Simulation summary

* tetragonal CeNi2B2C (I4/mmm): DFT-PBEsol V/N 10.9 Å³ per atom
* monoclinic ordered NbS0.75Se1.25 (Cm): PBE+D3(BJ) V/N 20.4 Å³ per atom
* Mg2SSe (R3m): DFT-PBEsol V/N 24.3 Å³ per atom
* tetragonal Li2PbSb2O7 (I4/mmm): DFT-PBE V/N 12.9 Å³ per atom
* orthorhombic MgHf2O5 (magnesium hafnium oxide) (Cmcm): MACE-MPA-0 (machine-learned potential) V/N 13.6 Å³ per atom
* rhombohedral GeCr2SiTe6 (R3): DFT (LDA) V/N 26.4 Å³ per atom
* cubic Gd3Fe3Pb4 intermetallic (I-43d): PBE+U V/N 24.5 Å³ per atom
* tetragonal ordered Zr0.5Ti0.5N (P4/mmm), biaxially strained by +2.4% in the (001) plane: MACE-MPA-0 (machine-learned potential) V/N 11.5 Å³ per atom
* trigonal WSnC2 (tungsten tin carbide) (P3m1): DFT-PBE V/N 14.8 Å³ per atom
* tetragonal PbSnO2 (lead tin oxide) (P4mm): DFT (LDA) V/N 17.4 Å³ per atom
* trigonal ordered CdS0.5Se0.5 (P3m1): DFT-PBE V/N 27.9 Å³ per atom
* cubic CoNi3Si8 (cobalt nickel silicide) (Pm-3m), biaxially strained by +0.5% in the (001) plane: SevenNet-0 (machine-learned potential) V/N 13.3 Å³ per atom
* orthorhombic Al3B3N5As (Amm2): rev-vdW-DF2 V/N 12.8 Å³ per atom
* matlockite-type BaFCl (P4/nmm), biaxially strained by +0.8% in the (001) plane: PET-OMat-S (machine-learned potential) V/N 24.5 Å³ per atom; vs measured: unstrained BaFCl (P4/nmm): volume 23.56 Å³/atom (diffraction)
* monoclinic ZrTa2W3C6 (zirconium tantalum tungsten carbide) (Cm), ε_[010] = -0.8%, uniaxial: PET-OMat-S (machine-learned potential) V/N 11.1 Å³ per atom
* trigonal SbGa5P3As3 (P3m1), at 4.5 GPa: GFN1-xTB (tight binding) V/N 22.6 Å³ per atom
* tetragonal Sr2ZrSnO6 (strontium zirconium tin oxide) (I4/m), biaxially strained by -0.8% in the (100) plane: MACE-MPA-0 (machine-learned potential) V/N 13.9 Å³ per atom
* KCdSb (P4/nmm), +3% biaxial strain in the (001) plane: DFT (r2SCAN) V/N 33.2 Å³ per atom
* trigonal YScInN3 (yttrium scandium indium nitride) (P3m1): DFT-PBE V/N 13.0 Å³ per atom
* tetragonal LaTaO4 (lanthanum tantalum oxide) (P-4m2): DFT-PBEsol V/N 12.3 Å³ per atom; vs measured: LaTaO4 (Cmc21): volume 13.72 Å³/atom (diffraction)
* rhombohedral InBN2 (R3m), at 4 GPa: PET-OMat-S (machine-learned potential) V/N 10.5 Å³ per atom
* Ta2Cl (C2/m): DFT-PBEsol V/N 17.2 Å³ per atom
* cubic ordered Sn0.5Si0.5O2 (F-43m): PW91 V/N 22.8 Å³ per atom
* Mn2FeNi (P4/mmm): MEAM (force field) V/N 11.9 Å³ per atom